We ran WC on CaAg [Cmcm] and found that its density of states within about 0.2 eV of the Fermi level is 0.589 states/eV per atom and its mean Fermi velocity is 5.451 10⁵ m/s.

When B11 ZrAg(0 0 1) surface [P4/nmm] (6.5 Å thick) is calculated with PBEsol, the density of states within about 0.2 eV of the Fermi level is 2.078 states/eV per atom.

We ran PBEsol on the (11-20) surface of silver subfluoride (Ag2F) [P-3m1] (7.4 Å film) and found that its density of states within about 0.2 eV of the Fermi level is 0.131 states/eV per atom.

When FeNiTe2 [P-3m1] is calculated with PBE+rVV10L, the density of states within about 0.2 eV of the Fermi level is 0.939 states/eV per atom and the mean Fermi velocity is 3.039 10⁵ m/s.

We ran PBE on MnNiAlSi(1 1 0) surface [F-43m] (4.0 Å thick) (remark: doubtful) and found that its density of states within about 0.2 eV of the Fermi level is 0.479 states/eV per atom and its spin polarisation near the Fermi level is -25.33 %.

In experiments on MnAs (P63/mmc), the ordered moment is 3.3 μB (for Mn, at 4 K, by neutron diffraction). When MnAs (manganese monoarsenide) [Pnma] is calculated with PBE, the density of states within about 0.2 eV of the Fermi level is 0.561 states/eV per atom, the spin polarisation near the Fermi level is -39.82 % and the largest spin moment on one atom is 1.740 μB.

We ran PBEsol on PdIn(1 1 0) surface [Pm-3m] (11.5 Å thick) and found that its density of states within about 0.2 eV of the Fermi level is 0.429 states/eV per atom.

We ran LDA on Sc3RuC4(1 0 0) surface [Immm] (8.2 Å thick) and found that its density of states within about 0.2 eV of the Fermi level is 0.601 states/eV per atom.

We ran r2SCAN on RhCo(0 0 1) surface [C2/m] (7.9 Å thick) and found that its density of states within about 0.2 eV of the Fermi level is 1.093 states/eV per atom, its spin polarisation near the Fermi level is -48.51 % and its largest spin moment on one atom is 2.195 μB.

We ran PBEsol on ZrReSi(10-10) surface [P-62m] (6.0 Å thick) and found that its density of states within about 0.2 eV of the Fermi level is 0.685 states/eV per atom.

We ran LDA on the (010) surface of WMoC2S2 [Cm] (5.6 Å film) and found that its density of states within about 0.2 eV of the Fermi level is 0.476 states/eV per atom.

When a (100) film of PtZnAl4 (about 9 Å thick) is calculated with RPBE, the density of states within about 0.2 eV of the Fermi level is 0.406 states/eV per atom.

When CoNi2Si6(1 1 0) surface [Immm] (9.3 Å thick) is calculated with PBEsol (remark: doubtful), the density of states within about 0.2 eV of the Fermi level is 0.174 states/eV per atom.

When NiPt(10-10) surface [R-3m] (5.4 Å thick) is calculated with LDA, the density of states within about 0.2 eV of the Fermi level is 1.850 states/eV per atom, the spin polarisation near the Fermi level is -44.24 % and the largest spin moment on one atom is 0.778 μB.

We ran PBEsol on PtCu2(1 0 0) surface [I4/mmm] (5.5 Å thick) and found that its density of states within about 0.2 eV of the Fermi level is 0.718 states/eV per atom.

We ran revPBE on Fe2PtPd(1 1 0) surface [Pmmm] (4.3 Å thick) and found that its density of states within about 0.2 eV of the Fermi level is 0.889 states/eV per atom, its spin polarisation near the Fermi level is -57.69 % and its largest spin moment on one atom is 3.005 μB.

When Sn2S3Te(1 1 0) surface [Imm2] (16.3 Å thick) is calculated with PBEsol, the density of states within about 0.2 eV of the Fermi level is 0.112 states/eV per atom.

We ran PBE on NbSn2(0 1 0) surface [Fddd] (7.4 Å thick) and found that its density of states within about 0.2 eV of the Fermi level is 0.707 states/eV per atom.

When rock salt hafnium(IV) carbide(1 1 0) surface [Fm-3m] (6.6 Å thick) is calculated with PBE, the density of states within about 0.2 eV of the Fermi level is 0.265 states/eV per atom.

We ran PBE on the (0001) surface of TaGe2 [P6222] (11.3 Å film) and found that its density of states within about 0.2 eV of the Fermi level is 0.707 states/eV per atom.

When the (1 1 1) facet of Pd (palladium) [Fm-3m] (8.9 Å thick) is calculated with PBEsol, the density of states within about 0.2 eV of the Fermi level is 2.216 states/eV per atom.

When Ba2N [R-3m] is calculated with r2SCAN+D3(BJ), the density of states within about 0.2 eV of the Fermi level is 0.556 states/eV per atom and the mean Fermi velocity is 3.010 10⁵ m/s.

When a (11-20) film of Ca2N (about 9 Å thick) is calculated with rVV10, the density of states within about 0.2 eV of the Fermi level is 0.364 states/eV per atom.

We ran PBE on the (010) surface of Ru2NiAl3 [Cmmm] (6.2 Å film) and found that its density of states within about 0.2 eV of the Fermi level is 0.558 states/eV per atom.

We ran PBE on the (11-20) surface of TaC [P63mc] (3.4 Å film) (remark: doubtful: the average over energy may be far from the value at the Fermi level itself, and can even change the other way) and found that its density of states within about 0.2 eV of the Fermi level is 0.383 states/eV per atom.

We ran PBE on mitrofanovite Pt3Te4(10-11) surface (3.5 Å thick) and found that its density of states within about 0.2 eV of the Fermi level is 0.285 states/eV per atom.

We ran PBE+D3(BJ) on a sheet of TiVS4 [P2/m] (2 layers) and found that its density of states within about 0.2 eV of the Fermi level is 0.560 states/eV per atom.

We ran r2SCAN+D3(BJ) on the (100) surface of Li2Mg [Cmcm] (4.9 Å film) and found that its density of states within about 0.2 eV of the Fermi level is 0.527 states/eV per atom.

When the (001) surface of HfZrN2 [Pmmn] (5.5 Å film) is calculated with r2SCAN, the density of states within about 0.2 eV of the Fermi level is 0.321 states/eV per atom.

When Fe4Co(1 0 0) surface [C2/m] (10.4 Å thick) is calculated with LDA (remark: doubtful), the density of states within about 0.2 eV of the Fermi level is 1.883 states/eV per atom.

When the (11-20) facet of NbC (columbium carbide) [P63/mmc] (6.2 Å thick) is calculated with r2SCAN, the density of states within about 0.2 eV of the Fermi level is 0.415 states/eV per atom.

When LiRh2As(1 1 0) surface [Fm-3m] (6.2 Å thick) is calculated with BLYP, the density of states within about 0.2 eV of the Fermi level is 0.467 states/eV per atom.